Calculated properties

LiF, film with its surfaces parallel to the (001) planes, film thickness ~10 Å; PBEsol; lattice constant a 2.831 Å; mean distance to the nearest neighbour 1.989 Å; height between the outermost atoms 8.077 Å
orthorhombic SrZn<sub>2</sub>Si<sub>2</sub> [No. 44], (010) slab, 8.9 Å thick film; LDA (remark: doubtful: it includes the strain energy of another functional's geometry); surface energy 0.8 J/m²
monoclinic InSe [C2/m], sheet, 2 layers; HSE06@PBE; calculated band gap 2.1 eV; vs experiment: InSe (layered, R3m): optical gap = 1.73 eV (few layers, 3 layers, 8 K, photoluminescence)
ScAlN2 [P3m1], neutral N vacancy (next to 3 Al and 1 Sc), 36-atom cell, from the pure elements; LDA (remark: doubtful: it includes the strain energy of another functional's geometry); formation energy 5.7 eV
β-NaBH<sub>4</sub> [No. 137], (001) slab, 8.7 Å thick film; r2SCAN (remark: doubtful: it includes the strain energy of another functional's geometry); surface energy 0.2 J/m²
rhombohedral ordered Ta<sub>0.5</sub>Nb<sub>0.5</sub>Fe<sub>2</sub>Al [No. 166], (11-20) slab, 4.2 Å thick film; optB88-vdW (remark: doubtful); work function 4.4 eV
tetragonal IrCuAl<sub>4</sub> [No. 97], (100) slab, 6.1 Å thick film; LDA; work function 4.5 eV
orthorhombic AlAs [No. 44], point defect Zn<sub>Al</sub>, 1-in-16 doping, with -1.5% equibiaxial strain parallel to (110); PBEsol; lattice constant a 3.957 Å; lattice constant b 4.058 Å; lattice constant c 5.596 Å; mean distance from the doped site to its 4 nearest neighbours 2.424 Å; change in volume per atom -0.007 %
monoclinic SnSSe [No. 8], isolated sheet, number of layers: 1; HSE06@PBE (remark: doubtful); ionization energy 6.6 eV
hexagonal CsCdBr<sub>3</sub> [No. 194], (10-10) slab, 19.8 Å thick film; r2SCAN; mean distance to the nearest neighbour 2.987 Å; distance between the film's outermost nuclei 17.93 Å; shortest distance between two atoms 2.762 Å
IrNiGeSi [Pmm2], (110) surface, 4.5 Å film; PBEsol; work function 5.0 eV
monoclinic GeSi<sub>2</sub>N<sub>4</sub> [No. 9], point defect V<sub>N</sub><sup>0</sup> (site 2 of 4), 28-atom supercell; PBEsol; mean outward shift of the defect site's first shell of neighbours -0.116 Å; largest shift of a host atom 0.272 Å
monoclinic Ta<sub>2</sub>WNb<sub>2</sub>MoC<sub>3</sub>N<sub>3</sub> [No. 8]; r2SCAN; density 11.81 g/cm³; mean distance to the nearest neighbour 2.185 Å; lattice constant a 5.158 Å; lattice constant b 8.927 Å; lattice constant c 5.530 Å; β of the conventional cell 90.01 °
SnPtSe<sub>4</sub>, isolated sheet; PBEsol; electron affinity 4.7 eV
hexagonal TiMoN<sub>2</sub> [No. 174]; PBEsol (remark: doubtful); density of states within about 0.4 eV of the Fermi level 0.229 states/eV per atom
orthorhombic ordered CoNiGe<sub>0.5</sub>Si<sub>1.5</sub> [No. 38]; PBEsol; density of states within about 0.4 eV of the Fermi level 0.450 states/eV per atom; spin polarisation near the Fermi level -19.65 %; largest spin moment on one atom 0.335 μB; energy of mixing from Ni4GeSi3 and Co4GeSi3 in the Amm2 structure -26.61 meV/atom
monoclinic CuAl<sub>6</sub> [No. 12], point defect Cu<sub>Al</sub><sup>0</sup> (site 3 of 3), 35-atom cell, Al-rich growth conditions; PBEsol; formation energy 0.1 eV
tetragonal CoAu [No. 123]; RPBE; magnetic moment 0.9 μB per atom
ordered Zr<sub>0.5</sub>Ti<sub>0.5</sub>Te<sub>2</sub>, point defect Nb<sub>Zr</sub> in a sheet, 25% Nb doping; PW91; density of states within about 0.4 eV of the Fermi level 0.493 states/eV per atom
2H-MoSSe, point defect I<sub>S</sub>, 1-in-8 doping, with +1.5% equibiaxial strain parallel to (0001); r2SCAN (remark: doubtful: it includes the strain energy of another functional's geometry); substitution energy 2.1 eV
hexagonal ordered Si<sub>0.25</sub>Ge<sub>0.75</sub> [No. 187], point defect V<sub>Ge</sub><sup>0</sup> (site 1 of 3), 32-atom supercell; optB88-vdW (remark: doubtful); net spin moment of the cell 0.335 μB; largest spin moment on one atom 0.042 μB
cubic Li<sub>3</sub>Au [No. 225], point defect V<sub>Li</sub><sup>0</sup> (next to 4 Au and 4 Li), 32-atom supercell; PBEsol; mean outward shift of the defect site's first shell of neighbours -0.341 Å; largest shift of a host atom 0.741 Å
Janus PtSSe, point defect V<sub>Pt</sub><sup>0</sup>, 27-atom supercell, referenced to the pure elements; PBE+D3(BJ); formation energy 2.5 eV
ScInN2 [R-3m], (10-10) surface, 3.8 Å film; PBEsol; ionization energy 4.4 eV
Fe3Ni2 [R-3m], (0001) surface, 12.1 Å film; vdW-DF2; density of states within about 0.2 eV of the Fermi level 1.177 states/eV per atom; spin polarisation near the Fermi level -76.31 %; largest spin moment on one atom 3.080 μB
triclinic In<sub>5</sub>GaAs<sub>2</sub>P<sub>4</sub> [No. 1]; r²SCAN0 (remark: doubtful: it includes the strain energy of another functional's geometry); energy of mixing from Ga3AsP2 and In3AsP2 in the Cc structure 10.61 meV/atom
tetragonal ZnI<sub>2</sub> [No. 137], isolated sheet, number of layers: 1; r²SCAN+D3(BJ); electron affinity 3.0 eV
trigonal TiMoC [No. 156], point defect Mo<sub>i</sub><sup>0</sup>, 27-atom supercell, referenced to the pure elements; PBEsol (remark: doubtful: it includes the strain energy of another functional's geometry); formation energy 5.1 eV
Cr<sub>2</sub>GaC MAX phase [No. 194]; PBEsol; density of states within about 0.4 eV of the Fermi level 0.903 states/eV per atom
Hf4Sn2SiGeO16 [P-4m2]; PBE (remark: doubtful: it includes the strain energy of another functional's geometry); formation energy -2.6 eV per atom
monoclinic Bi<sub>2</sub>InSbTe<sub>6</sub> [No. 6], isolated sheet, number of layers: 1; r²SCAN+D3(BJ); cleavage energy 0.3 J/m²
InGaSSe [P63mc]; MACE-MPA-0+D3(BJ) (machine-learned potential); formation energy -0.6 eV per atom